Simulation summary

SSeZr (P3m1), 2D sheet, 2 layers thick by SCAN (remark: doubtful) -> ionization energy 6.03 eV
orthorhombic calcium chloride (Pnnm), (010) facet, 13.0 Å slab by r2SCAN -> mean nearest-neighbor separation 2.707 Å, film thickness measured between the outermost atomic centers 12.09 Å, shortest interatomic distance 2.657 Å
δ′-niobium nitride (P6_3/mmc), (10-10) facet, 5.2 Å slab by LDA (remark: doubtful: it includes the strain energy of another functional's geometry) -> surface energy γ 2.78 J m⁻²
lithium sodium carbonate (C2/m) by MACE-MPA-0 (machine-learned potential) -> mean atomic volume 11.6 Å³/atom; vs measured: NaLiCO3 (P1): volume = 10.78 Å³/atom (295 K, diffraction)